Calculated properties

| Crystal | Space group | System | Method | Remark | Result | experiment |
|---|---|---|---|---|---|---|
| Ag4PdAuSn2 | Pm | - | SevenNet-l3i5 (machine-learned potential) | - | bulk modulus K 93 GPa | - |
| hexagonal zinc(II) selenide | - | +2.4% (10-10) biaxial strain | PBEsol+D3 | - | calculated Eg (direct) 1.250 eV | unstrained ZnSe (wurtzite, P63mc): band gap 2.8 eV |
| cubic strontium hafnate | Pm-3m | - | GW (G0W0 from PBE) | - | calculated Eg (direct) 5.755 eV | SrHfO3 (Pnma): band gap 6.1 eV (film, spectroscopic ellipsometry) |
| P2O5 | Fdd2 | - | PBE+D3 | - | V/N 12 A^3/atom | volume 12.45 Å³/atom (diffraction) |
| WTi2NbS8 | P-6m2 | - | PBE+D3(BJ) | - | V/N 18 A^3/atom | - |
| tetragonal AgCo2Al6 | P4/mmm | under 4 GPa pressure | DFT (LDA) | - | V/N 15 A^3/atom | - |
| monoclinic InLiMoO4 | Cm | - | DFT-PBEsol | doubtful | CBM effective mass 2.56 m₀ | - |
| calomel (mercury(I) chloride) | - | +2% (100) biaxial strain, out-of-plane dimension fixed | DFT-r2SCAN | - | CBM effective mass 0.78 m₀ | - |